DFT results

formula & symmetry & system & functional & atomic volume [Å3/atom] & measured \\
\hline
NiAs-type TiAs & P63/mmc & - & MACE-MPA-0 (machine-learned potential) & 18.1 & - \\
RbAgTe (rubidium silver telluride) & P6$_{3}$/mmc, #194 & - & SevenNet-l3i5 (machine-learned potential) & 35.8 & - \\
As$_{4}$TeSe$_{3}$Cl$_{4}$ & P1, #1 & - & PET-OMat-S+D3(BJ) (machine-learned potential) & 25.0 & - \\
intermetallic NiPtCuAl & Pmmm, #47 & - & OFR2 & 12.5 & - \\
ZnRh3 & I4/mmm & - & PET-OMAD-S (machine-learned potential) & 13.3 & - \\
Cs$_{2}$MnF$_{5}$ (cesium manganese fluoride) & P4/mmm, #123 & - & HSE06 & 22.4 & - \\
VYOSe$_{2}$ & C2/m, #12 & at a pressure of 10 GPa & MACE-MPA-0 (machine-learned potential) & 16.9 & - \\
3R-AlCuO$_{2}$ & - & biaxial ε$_{∥}$ = +1%, (10-10) plane & r2SCAN & 10.0 & unstrained AlCuO2 (R-3m): volume 10.04 Å³/atom (diffraction) \\